Calculations on ZnMg$_3$SeTe$_3$ (space group Pm) with MACE-MPA-0 (machine-learned potential) (remark: without LO-TO splitting) yield an ω$_{max}$(Γ) of 269 1/cm.
Experiment gives unstrained InP (zinc blende (B3), F-43m) a highest zone-centre phonon of 306.9 cm⁻¹ (confocal micro-Raman). With hybrid DFT (HSE06), we obtain for rock salt indium phosphide (space group Fm-3m) (-1.5% uniaxial deformation along [111]) (remark: without LO-TO splitting) an ω$_{max}$(Γ) of 156 1/cm.
Calculations on SrRuO3 (space group I4/mcm) (+2% uniaxial strain along [001]) with MACE-MPA-0 (machine-learned potential) (remark: without LO-TO splitting) yield an ω$_{max}$(Γ) of 594 1/cm.
Calculations on BiO2 (space group C2/c) (-2.4% uniaxial strain along [100]) with hybrid DFT (HSE06) (remark: doubtful: this method may have relaxed the cell to another structure than the given one; without LO-TO splitting) yield an ω$_{max}$(Γ) of 704 1/cm.
Calculations on Ti$_2$Mg$_2$SrO$_7$ (space group Imm2) (-3% uniaxial deformation along [100], cell otherwise fixed) with DFT (r2SCAN) (remark: without LO-TO splitting) yield an ω$_{max}$(Γ) of 796 1/cm.
With SG4, we obtain for Li$_2$Ba$_2$SbBi (space group P-6m2) (remark: without LO-TO splitting) an ω$_{max}$(Γ) of 330 1/cm.
Calculations on NbCuZn (space group Cmcm) with MACE-MPA-0 (machine-learned potential) (remark: without LO-TO splitting) yield an ω$_{max}$(Γ) of 241 1/cm.
Calculations on Ga$_2$AuZr (space group P4/mmm) with hybrid DFT (HSE06) (remark: without LO-TO splitting) yield an ω$_{max}$(Γ) of 224 1/cm.
Calculations on HfK$_2$H$_6$ (space group P-62m) (+1.5% isotropic strain within the (0001) plane) with DFT-PBEsol (remark: without LO-TO splitting) yield an ω$_{max}$(Γ) of 1382 1/cm.
Calculations on γ-CuTi (space group P4/nmm) (-2.4% isotropic strain within the (100) plane) with GAM (remark: without LO-TO splitting) yield an ω$_{max}$(Γ) of 321 1/cm.
With DFT (r2SCAN), we obtain for GaNbO$_4$ (gallium niobate) (space group F-43m) (+1.5% uniaxial deformation along [110]) (remark: without LO-TO splitting) an ω$_{max}$(Γ) of 1027 1/cm.
Calculations on Au$_2$WTi$_5$ (space group P-4m2) with DFT-PBEsol (remark: without LO-TO splitting) yield an ω$_{max}$(Γ) of 338 1/cm.
As measured, BaO (Fm-3m) has a highest zone-centre phonon of 146 cm⁻¹ (infrared TO mode). With DFT-PBEsol, we obtain for NiAs-type barium oxide (space group P6$_3$/mmc) (remark: without LO-TO splitting) an ω$_{max}$(Γ) of 427 1/cm.
Calculations on ZnHg$_2$Be$_3$S$_6$ (space group P3m1) (-2.4% isotropic strain within the (0001) plane) with DFT-PBEsol (remark: without LO-TO splitting) yield an ω$_{max}$(Γ) of 645 1/cm.
With MACE-MPA-0 (machine-learned potential), we obtain for ε-Cu3Sn (space group Pmmn) (+1.5% shear strain between [010] and [100]) (remark: without LO-TO splitting) an ω$_{max}$(Γ) of 195 1/cm.
With DFT (r2SCAN), we obtain for Zn$_2$Mg$_2$S$_3$Te (space group R3m) (remark: without LO-TO splitting) an ω$_{max}$(Γ) of 396 1/cm.